Simulation summary

VCl2 in C2/m, +1.5% biaxial strain in the (001) plane / PBE+D3(BJ) / net moment: 0.00 μB per atom
CuZr in Pm-3m, +1.6% uniaxial strain along [110], other dimensions held / PBE (remark: doubtful) / net moment: 0.19 μB per atom
CuPbF6 in P-1, +0.75% shear strain between [001] and [100] / PBEsol / net moment: 0.12 μB per atom
LiCo3C in Pm-3m / LAK / net moment: 1.03 μB per atom
HfVO4 in Pc, -3% biaxial strain in the (001) plane / r2SCAN / net moment: 0.17 μB per atom
GeCr2SiTe6 in R3, +1.5% shear strain between [1-100] and [11-20] / rVV10 / net moment: 0.60 μB per atom
double perovskite Ba2CoWO6, +1.5% biaxial strain in the (001) plane / r2SCAN+rVV10 / net moment: 0.30 μB per atom [experimental value: unstrained Ba2CoWO6 (Fm-3m): saturation moment per atom = 0.21 μB (in a saturating field, 1.6 K, pulsed-field magnetization)]
Sr2FeCuO6 in Fm-3m / r2SCAN / net moment: 0.43 μB per atom